Simulation summary

| Crystal | Symmetry | Case | Method | Remark | Result | observed |
|---|---|---|---|---|---|---|
| ZnAl2Se4 | R-3m | +3% biaxial strain in the (0001) plane | MACE-MPA-0+D3(BJ) (machine-learned potential) | - | volume 24.3 Å³/atom | unstrained ZnAl2Se4 (I-4): volume 23.58 Å³/atom (diffraction) |
| Co3GeO4 | I-42m | - | r2SCAN+rVV10 | - | energy of formation -1.02 eV/atom | - |
| Al4CO4 | Cmc2_1 | +0.5% uniaxial strain along [001] | r2SCAN+D4 | - | energy relative to the unstrained cell 0.133 meV/atom; uniaxial stress, positive in tension 0.861 GPa | - |
| MgSb2O6 | P-31m | - | vdW-DF2 | - | bulk modulus 109 GPa | - |
| AlSe2 | P-3m1 | - | PBEsol+D3(BJ) | doubtful: it includes the strain energy of another functional's geometry | energy relative to the P1 structure -11.95 meV/atom | - |
| BaCaCuZn4Ge3 | P-4m2 | -1.5% biaxial strain in the (001) plane | DFT (PBEsol) | - | density of states within about 0.4 eV of the Fermi level 0.309 states/eV per atom; energy relative to the unstrained cell 2.179 meV/atom; mean in-plane stress, positive in tension -1.406 GPa | - |
| C6H10Br2N2Pt | P21/c | - | r2SCAN+D3(BJ) | - | hole mass (harmonic mean over directions) 4.495 m_e | - |
| CoRh | Pnma | on the lattice of CoNi | r2SCAN+rVV10 | - | computed band gap 0.00 eV | - |
| HfMo3Se2Te6 | P3m1 | +2.4% uniaxial strain along [0001], other dimensions held | hybrid DFT (HSE06) | - | computed band gap 0.00 eV | - |
| CrAu5 | Pm | - | BEEF-vdW | - | density of states within about 0.4 eV of the Fermi level 0.363 states/eV per atom; largest spin moment on one atom 3.632 μB | - |
| YSiGe | P-6m2 | P-6m2 order with 33% unlike pairs | hybrid DFT (HSE06) | doubtful | density of states within about 0.4 eV of the Fermi level 0.466 states/eV per atom | - |
| Pt2CuAl4 | C2/m | - | PET-OMat-S (machine-learned potential) | - | volume 14.8 Å³/atom | - |
| TaRuCoGa | P-43m | - | SOGGA | doubtful: it includes the strain energy of another functional's geometry | energy relative to the F-43m order -42.06 meV/atom | - |
| Sr2RhCdN | P4/mmm | -1% uniaxial strain along [001] | DFT (LDA) | - | density of states within about 0.2 eV of the Fermi level 0.373 states/eV per atom; energy relative to the unstrained cell 1.911 meV/atom; uniaxial stress, positive in tension -2.791 GPa | - |
| Sc4SiS4 | Cc | - | PET-OMat-S (machine-learned potential) | - | volume 19.6 Å³/atom | - |
| CoMn | P3m1 | +2.4% biaxial strain in the (10-10) plane | DFT (PBEsol) | - | lattice constant c 8.072 Å; density 8.996 g/cm³; mean distance to the nearest neighbour 2.419 Å; shortest distance from Mn to its first shell of neighbours 2.409 Å; longest distance from Mn to its first shell of neighbours 2.502 Å; strain normal to the (10-10) plane -1.638 % | - |